Calculated properties

CaLa2Zn (P4/mmm)
functional: r2SCAN+SOC
formation enthalpy: -0.14 eV per atom

PdPtAuTa (I-4m2, #119)
functional: HSE
V/N: 15.8 A^3/atom

Ni2PdW (I-4m2, #119)
functional: r2SCAN+rVV10
density of states N(E) averaged over approximately E_F ± 0.2 eV: 0.596 states/eV per atom
average v_F: 3.631 10⁵ m/s

MoBaAsO6 (P312, #149)
functional: HSE
V/N: 14.4 A^3/atom

MgO2 (Cmcm, #63)
functional: r²SCAN
calculated direct gap E_g,dir: 3.202 eV
measured: MgO2 (Pa-3): optical gap 4.41 eV (nanostructure, UV-Vis absorption)

α-NO2
functional: B3LYP
calculated electronic band gap: 4.74 eV

VTaHfSi6 (P2, #3)
functional: PBEsol+DMFT
maximum long-time d-shell magnetic moment in the paramagnetic phase: 0.138 Bohr magnetons
max. d-shell μ_inst: 1.849 Bohr magnetons
quasiparticle mass enhancement factor m*/m_b: 1.100

AgBC4PN3 (R3m, #160)
functional: PET-OMAD-S (machine-learned potential)
V/N: 20.2 A^3/atom

Mn3Pb (P63/mmc)
functional: AM05
density of states N(E) averaged over approximately E_F ± 0.2 eV: 1.382 states/eV per atom
spin polarisation of the electronic states near the Fermi level: 37.66 %
maximum atom-resolved spin moment: 1.617 Bohr magnetons

ordered Ba0.75Sr0.25AgP0.5As0.5 (Cm, #8)
functional: GGA-PBEsol
polycrystalline shear modulus in the Voigt-Reuss-Hill approximation: 34.19 GPa
VRH-averaged elastic modulus E: 85.31 GPa
highest Γ-point phonon frequency of the simulation cell: 261.8 cm^-1
Sr2Ag2PAs–Ba2Ag2PAs mixing energy (P-6m2 endmembers as reference): 3.898 meV/atom
Voigt-Reuss-Hill Poisson ratio ν_VRH: 0.248
aggregate compressional wave velocity V_P: 4.034 km s⁻¹

paramontroseite VO2, +2.4% equibiaxial strain in (010)
functional: PBEsol+U
magnetization M: 0.33 μB per atom

RbAgSnCl6 (P312)
functional: TASK
electron effective mass m*: 2.50 m_0

YAcNa2S4 (P2/m, #10), external pressure of 3 GPa
functional: r²SCAN
V/N: 23.6 A^3/atom

ordered YSc0.5In0.5N2 (P4mm, #99), -1% equibiaxial strain in (001)
functional: SCAN
V/N: 13.2 A^3/atom

ZnInAlSe2S2 (C2)
functional: r²SCAN
V/N: 24.3 A^3/atom

CuYOSe (P4/nmm, #129)
functional: LDA
V/N: 15.4 A^3/atom

ordered Y2As0.5Sb0.5Bi (P2/m, #10)
functional: GGA-PBEsol
K_0: 66 GPa

HgAg2GeS3Te (Cm, #8)
functional: optPBE-vdW
minimum optical phonon frequency ω_min at the Γ point (imaginary modes negative): 13.78 cm^-1

InZrSi2 (P4/mmm, #123), using the ZrInAl2 cell parameters
functional: HSE
remark: doubtful
average v_F: 6.076 10⁵ m/s

ordered YIn1.5Ga1.5N4 (P3m1, #156)
functional: r²SCAN
minimum optical phonon frequency ω_min at the Γ point (imaginary modes negative): 29.77 cm^-1

Pd2SrGe2 (I4/mmm, #139)
functional: AM05
V/N: 19.6 A^3/atom

CsKSb2O4 (C2)
functional: r2SCAN+D3(BJ)
calculated electronic band gap: 2.72 eV

TaKF6 (Fm-3m, #225)
functional: r²SCAN
E − E(R-3): 0.00 meV/atom

MnFeAuAl3 (I4/mmm)
functional: GGA-PBEsol
density of states N(E) averaged over approximately E_F ± 0.4 eV: 0.758 states/eV per atom
spin polarisation of the electronic states near the Fermi level: -51.12 %
maximum atom-resolved spin moment: 1.607 Bohr magnetons

ordered Mo0.25W0.75 (Immm, #71), -2% equibiaxial strain in (010)
functional: PET-OMat-S (machine-learned potential)
remark: without LO-TO splitting
highest phonon wavenumber at q = 0 (without LO–TO splitting): 260 cm^-1

ZnAlAsS (R3m)
functional: r²SCAN
calculated electronic band gap: 1.81 eV

CoIrSr2Si2 (P-4m2, #115)
functional: r2SCAN+rVV10
density of states N(E) averaged over approximately E_F ± 0.2 eV: 0.493 states/eV per atom

Co2KP2 (I4/mmm, #139)
functional: SevenNet-l3i5 (machine-learned potential)
minimum optical phonon frequency ω_min at the Γ point (imaginary modes negative): 88.63 cm^-1

TaLiNa2S4 (P-42m, #111)
functional: HSE
minimum optical phonon frequency ω_min at the Γ point (imaginary modes negative): 47.43 cm^-1

PtGe2 (Pnnm, #58)
functional: PET-OMat-S (machine-learned potential)
V/N: 18.2 A^3/atom
measured: volume 17.39 Å³/atom (diffraction)

In2CdPt9 (P-3m1, #164)
functional: LDA
formation enthalpy: -0.31 eV per atom

RuSi (P4/nmm, #129)
functional: r²SCAN
crystallographic density D_x: 8.131 g/cm3
mean NN distance: 2.399 Å
lattice parameter a: 3.087 Å
cell length c: 5.536 Å
mean bond length between the Ru site and its 6 nearest neighbours: 2.512 Å
measured: RuSi (cubic, T^4, P213): density 8.3 g/cm³